DFT results

DFT (r2SCAN) predicts that MoSn2O6 [P42/mnm] has an optical absorption threshold at 10 per micron of 3.397 eV, a reflectance at 589 nm of 15.62 %, an index of refraction n for 589 nm light of 2.306, an index of refraction n for 193 nm light of 2.049 and an absorption index k at 193 nm of 0.774.
DFT (LDA) predicts that NiGe (nickel germanide) [P213] has a volume per atom of 12.3 Å3/atom. As measured, NiGe (Pnma) has a volume of 13.40 Å³/atom (diffraction).
hybrid DFT (HSE06) predicts that ScCsTe2O8 [P-3m1] (on the lattice of ScCsSe2O8) has a m_e* of 0.55 m_0.
hybrid DFT (HSE06) predicts that GeSiCSn [Pmm2] (remark: doubtful: it includes the strain energy of another functional's geometry) has a heat of formation of 0.52 eV atom⁻¹.
DFT (r2SCAN) gives MnCo3Pt2Ni2 [P-4m2] a volume per atom of 12.4 Å3/atom.
v2-sregTM gives Mn2Ga3 [P-3m1] (-2.4% biaxial strain in the (0001) plane) a D(E) averaged from about 0.2 eV below to about 0.2 eV above E_F of 0.666 states/eV per atom, a spin polarization near the Fermi level of 24.86 % and a largest atomic spin magnetic moment of 1.836 Bohr magnetons.
DFT (r2SCAN) gives YNaSn2S4 [P2/m] a direction-averaged hole mass m_h (harmonic mean) of 0.389 m_0.
DFT (LDA) gives Pb2H3I [P-3m1] a D(E) averaged from about 0.2 eV below to about 0.2 eV above E_F of 0.082 states/eV per atom.
DFT (r2SCAN) predicts that Li2CdSiS2Se2 [Cc] (-1.5% biaxial strain in the (001) plane) has a direction-averaged hole mass m_h (harmonic mean) of 0.951 m_0, a strain energy E_s of 2.774 meV per atom and an average in-plane normal stress (+ tensile, − compressive) of -1.256 GPa.
DFT (PBEsol) gives ordered Sr0.5Ca0.5O [P-3m1] (remark: without LO-TO splitting) a top zone-centre optical mode of 512 cm^-1.
DFT (r2SCAN) gives ZrSi5C6 [P-4m2] a heat of formation of -0.23 eV atom⁻¹.
DFT (r2SCAN) predicts that NaInPH [P63mc] has a calculated band gap of 1.95 eV.
HSE06+D3(BJ) predicts that AsSb5 [Cm] (-0.8% biaxial strain in the (001) plane) (remark: doubtful) has a calculated band gap of 0.20 eV.
PET-OMat-S (machine-learned potential) predicts that Ge3Si3N8 [R3] has a G_Hill of 122.1 GPa, an isotropic Young's modulus in the Voigt–Reuss–Hill (VRH) scheme of 308.6 GPa, a stiffness matrix element C11 of 406.2 GPa, a stiffness matrix element C12 of 133.3 GPa, a stiffness matrix element C13 of 108.8 GPa and a stiffness matrix element C33 of 440.7 GPa.
AM05 predicts that Ag4Zn2TiGeS8 [C2] (remark: doubtful: it includes the strain energy of another functional's geometry) has a heat of formation of -0.48 eV atom⁻¹.
DFT (PBEsol) gives Ag2SiO3 [P212121] (+0.8% uniaxial strain along [010]) a volume per atom of 13.2 Å3/atom. In the lab, unstrained Ag2SiO3 (P212121) shows a volume of 13.35 Å³/atom (diffraction).
GAM gives Cd2PbSiAs4 [I-42m] (remark: doubtful: it includes the strain energy of another functional's geometry) a heat of formation of 0.09 eV atom⁻¹.
DFT (LDA) gives PbHgSe2 [Amm2] (at 2 GPa) a volume per atom of 23.5 Å3/atom.
PET-OMat-S (machine-learned potential) gives Fe3CuN [Pm-3m] (remark: without LO-TO splitting) a top zone-centre optical mode of 595 cm^-1.
DFT (r2SCAN) gives Sr2Al2Se5 [Ima2] (remark: doubtful) a direction-averaged hole mass m_h (harmonic mean) of 0.571 m_0.
r²SCAN50 gives KInBiH [P3m1] a volume per atom of 28.5 Å3/atom.
DFT (PBEsol) predicts that ZrTa2Fe3 [P4/mmm] (spins ferromagnetic) has a calculated band gap of 0.00 eV.
hybrid DFT (HSE06) predicts that I-Cu2WS4 [I-42m] has a calculated band gap of 2.09 eV. Experimentally, it has an optical gap of 2.1 eV (roughly, at an unstated temperature, by diffuse reflectance, on a powder).
EAM (force field) gives Fe3Pt2PdNi6 [Pmm2] a volume per atom of 11.8 Å3/atom.